Computed values

Within PET-OMAD-S+D3(BJ) (machine-learned potential), CdZnS2 in P-4m2 (-1.2% biaxial strain parallel to (001)) is found to have a volume of 21.0 Å³/atom. cubic antiperovskite Sr3NBi was studied in PET-OMAD-S (machine-learned potential), where its Poisson's ratio (Hill average) equals 0.162, its longitudinal speed of sound in a polycrystal equals 4.259 km/s, its transverse speed of sound in a polycrystal equals 2.704 km/s and its elastic Debye temperature equals 292.9 K. hcp Zn in P63/mmc (+1.5% biaxial strain in the (11-20) plane) was studied in LDA, where its volume equals 14.1 Å³/atom. Measurements on unstrained Zn (P63/mmc) find a volume of 15.21 Å³/atom (diffraction). delafossite CuGaO2 (pressurized to 2.5 GPa) was studied in PBEsol, where its lattice constant a equals 2.954 Å, its lattice constant c equals 17.11 Å, its density equals 6.366 g/cm³, its mean distance to the nearest neighbour equals 1.875 Å, its shortest distance from O to its first shell of neighbours equals 1.838 Å and its longest distance from O to its first shell of neighbours equals 1.984 Å. When CuGaO2 (R-3m) at ambient pressure is measured, the density is 6.034 g/cm³ (X-ray). When CuGaO2 (delafossite, R-3m) at ambient pressure is measured, a = 2.98 Å. B2 PdCu in Pm-3m (+1.5% biaxial strain parallel to (110)) was studied in PBE, where its calculated band gap equals 0.00 eV. Experimentally, unstrained PdCu (Pm-3m) has a band gap of 0 eV (metallic, no gap). Within PBEsol, fluorite-type PtGa2 (pressurized to 2 GPa) is found to have an electron-phonon coupling constant λ of 0.662 and an electrons' mean free path at 300 K of 7.822 nm. Within PBEsol, WMoC in R3m is found to have a density of states within about 0.2 eV of the Fermi level of 0.483 states/eV per atom, a mean Fermi velocity of 5.881 10⁵ m/s, a shear modulus (Hill average) of 142.1 GPa, a Young's modulus (Hill average) of 371.2 GPa, an elastic constant C11 of 519.9 GPa and an elastic constant C12 of 187.9 GPa. Au2CuAl in I-4m2 was studied in EAM (force field) (remark: doubtful: it relaxed to a cell whose proportions differ from the given one's by over 8%), where its shear modulus (Hill average) equals 36.39 GPa, its Young's modulus (Hill average) equals 99.88 GPa, its elastic constant C11 equals 156.8 GPa, its elastic constant C12 equals 115.7 GPa, its elastic constant C13 equals 116.8 GPa and its elastic constant C33 equals 162.8 GPa. Within MACE-MPA-0 (machine-learned potential), CaGe2 in I4/mmm is found to have a volume of 25.0 Å³/atom. HfVNb2N4 in P-6m2 was studied in PET-MAD-S 1.6 (machine-learned potential), where its volume equals 10.4 Å³/atom. fcc Al (pressurized to 6 GPa) was studied in PBEsol, where its density of states within about 0.2 eV of the Fermi level equals 0.373 states/eV per atom, its mean Fermi velocity equals 14.65 10⁵ m/s, its shear modulus (Hill average) equals 46.90 GPa, its Young's modulus (Hill average) equals 123.1 GPa, its elastic constant C11 equals 160.8 GPa and its elastic constant C12 equals 83.33 GPa. When Al (Fm-3m) at ambient pressure is measured, the shear modulus is 25.5 GPa (293 K, 99.99% purity). When Al (cubic, Fm-3m) at ambient pressure is measured, the C12 is 61.3 GPa (single crystal, 298 K). When Al (fcc, Fm-3m) at ambient pressure is measured, the Young's modulus is 70 GPa and the C11 is 106.8 GPa (298 K). Within PBE, NiBi in P63/mmc (constrained to the NiSb lattice) is found to have a net magnetic moment of 0.00 μB/atom. Within PET-MAD-S 1.6 (machine-learned potential), wurtzite ZnO in P63mc (+0.8% biaxial strain parallel to (0001)) is found to have a volume of 11.9 Å³/atom. In experiments on unstrained ZnO (P63mc), the volume is 11.90 Å³/atom (293 K, diffraction). Within PET-OMAD-S (machine-learned potential), Be2ZnCu3 in P-3m1 is found to have a transverse speed of sound in a polycrystal of 2.735 km/s and an elastic Debye temperature of 416.2 K. Within PBEsol, Ni2Ga3 in P-3m1 is found to have a resistivity from phonons at 300 K (in the basal plane) of 6.363 μΩ cm, a resistivity from phonons at 300 K (along c) of 9.230 μΩ cm, an electron-phonon coupling constant λ of 0.177 and an electrons' mean free path at 300 K of 19.47 nm. Within PBEsol, K2NiF4-type Sr2TiO4 ([001] axis strained uniaxially by -0.5%) is found to have a lowest optical phonon at the zone centre (negative if imaginary) of 114.2 cm⁻¹, a mean lattice thermal conductivity at 300 K of 5.416 W/(m K), a lattice thermal conductivity across the c axis at 300 K of 5.698 W/(m K), a lattice thermal conductivity along the c axis at 300 K of 4.853 W/(m K) and a mean lattice thermal conductivity at 300 K with a single isotope of each element of 5.434 W/(m K). In experiments on Sr2TiO4 (I4/mmm), the thermal conductivity is 2.9 W/(m K) (film, 200 nm, along c, 295 K, time-domain thermoreflectance).